Simulation summary

According to PBEsol, the (11-20) surface plane of CMoW (No. 156) (slab thickness = 4.6 Å) has a mean distance to the nearest neighbour of 2.049 Å, a distance between the film's outermost nuclei of 3.217 Å and a shortest distance between two atoms of 2.014 Å.
At the r2SCAN level, V_Si[0] in β-tungsten silicide (in the tungsten-rich limit, using a cell of 27 atoms) (remark: doubtful: it includes the strain energy of another functional's geometry) shows a defect formation energy of 0.8 eV.
At the SevenNet-l3i5 (machine-learned potential) level, the (110) surface plane of MoNW (No. 109) (slab thickness = 4.5 Å) shows a surface energy of 2.3 J/m2.
At the HSE06 level, a two-dimensional crystal of O5TaV (No. 11) (1 ML) shows an electron affinity of 6.3 eV.
According to PBE, V_Se[0] in a sheet of SSeTi (36-atom cell, μi = μi(pure element)) has a defect formation energy of 1.3 eV.
At the r²SCAN+SOC level, Si_Sb (next to 4 Cu and 8 Ni) in Cu3Ni3Sb2 (No. 115) (12.5% Si-doped) shows a density of states within about 0.4 eV of the Fermi level of 0.492 states/eV per atom.
At the PBEsol level, Li2Ga2S3O (Pc) shows an energy of mixing from LiGaO2 and LiGaS2 in the Pna21 structure of 25.82 meV/atom.
At the PET-OMat-S (machine-learned potential) level, B2Fe3Mn (No. 42) shows a lowest optical phonon at the zone centre (negative if imaginary) of 132.9 cm⁻¹.
At the LDA level, a two-dimensional crystal of SSeSn (No. 156) (thickness of 3 layers) (remark: doubtful) shows an electron affinity of 5.4 eV.
According to PBEsol, ordered Sn0.25Si0.75O2 (No. 12) has a lattice constant a of 8.576 Å, a lattice constant b of 5.681 Å, a lattice constant c of 4.359 Å, a density of 5.177 g/cm³, a mean distance to the nearest neighbour of 1.808 Å and a β of the conventional cell of 91.63 °.
At the rVV10 level, the (0001) surface plane of corundum-type indium sesquioxide (slab thickness = 7.3 Å) shows an ionization energy of 6.6 eV. As measured, In2O3 (Ia-3) has an ionisation energy of 8.15 eV.
According to r²SCAN+D3(BJ)-ATM, Cd_Ga in ordered Ga0.5Al0.5P (No. 115) (sublattice concentration 1/8) (remark: doubtful) has a substitution energy of 1.7 eV.
According to PBE, As4Mo5 (No. 87) has an energy of formation of -0.3 eV/atom.
At the PBE+D3(BJ) level, a sheet of ScSbSeTe2 (R3m) (1 layer) (remark: doubtful) shows an electron affinity of 3.3 eV.
According to r2SCAN, the (110) surface plane of Ge2Si2TaTi (No. 22) (slab thickness = 6.3 Å) has a density of states within about 0.2 eV of the Fermi level of 0.490 states/eV per atom.
At the PBEsol level, the (110) surface plane of tin(IV) sulfide (No. 122) (slab thickness = 13.6 Å) shows a calculated smallest direct gap of 1.450 eV. Experiment gives bulk SnS2 (P-3m1) a smallest direct gap of 2.88 eV (optical measurement).
At the r2SCAN level, the (110) surface plane of B3 zinc(II) oxide (slab thickness = 11.3 Å) shows a mean distance to the nearest neighbour of 1.934 Å, a distance between the film's outermost nuclei of 9.673 Å and a shortest distance between two atoms of 1.857 Å.
At the r2SCAN level, Bi_Si in MgSiTe3 (No. 160) (sublattice concentration 1/7) (remark: doubtful: it includes the strain energy of another functional's geometry) shows a substitution energy of -0.2 eV.
At the PBEsol level, ordered Cd0.25Mg0.75O (No. 38) shows a volume of 14 Å³/atom.
According to PET-OMAD-S (machine-learned potential), TaNb2W3C5 (Cm) has a transverse speed of sound in a polycrystal of 3.519 km/s and an elastic Debye temperature of 521.1 K.
According to PBE, Al3AsIn2Sb4 (No. 8) has a lattice constant a of 7.697 Å, a lattice constant b of 4.444 Å and a lattice constant c of 18.38 Å.
At the HSE06@PBE level, LuYO3 (P3m1) shows a calculated smallest direct gap of 5.945 eV.
According to HSEsol, Zn_Ga in a sheet of ordered Ga0.5Al0.5Te (in-plane biaxial strain ε = -0.8%, substitution fraction 1/9) has a calculated widest gap near the Fermi level of 1.605 eV, a calculated gap between filled and empty levels of 0.412 eV and a largest spin moment on one atom of 0.106 μB.
At the optB88-vdW level, the (001) surface plane of Ge4Si2Ta3 (No. 5) (slab thickness = 13.4 Å) (remark: doubtful: it includes the strain energy of another functional's geometry) shows a surface energy of 2.0 J/m2.
At the PBE+D3+SOC level, Cd3Na (No. 225) shows a volume of 23 Å³/atom.
At the PBEsol level, N_i[0] in hcp copper (No. 194) (in-plane strain: +2% biaxial, plane: (0001), cell size: 36 atoms, μi = μi(pure element)) shows a defect formation energy of 1.2 eV.
According to r²SCAN+rVV10, a sheet of WSeTe (P63mc) (1 layer) (remark: doubtful) has an electron affinity of 3.2 eV.
At the PET-OMAD-S (machine-learned potential) level, the (10-10) surface of wurtzite CdSe (P63mc) (7.4 Å film) shows a surface energy of 0.3 J/m2.
At the PBE level, the (100) surface plane of Ge2NiPd (No. 31) (slab thickness = 7.0 Å) (remark: doubtful: it includes the strain energy of another functional's geometry) shows a surface energy of 1.2 J/m2.
At the PBEsol level, AsBGaN (No. 8) shows a calculated band gap of 1.0 eV.
According to MACE-MPA-0 (machine-learned potential), a neutral O vacancy in IrO2 (P42/mnm) (24-atom cell, O-rich) has a defect formation energy of 3.9 eV.
According to PBE, Cl substituting for O (site 3 of 10) in Ta3VO10 (Pm) (5% Cl) has a mean distance from the doped site to its 3 nearest neighbours of 2.584 Å and a change in volume per atom of 2.799 %.